Computed values

formula  symmetry  system  measured  functional  volume per atom [A^3/atom]
ZrSnS4  P3m1  2 + 2 superlattice  -  r²SCAN+D3(BJ)  23
TiSe  P-6m2  -  TiSe (P63/mmc): volume = 17.06 Å³/atom (diffraction)  BEEF-vdW  17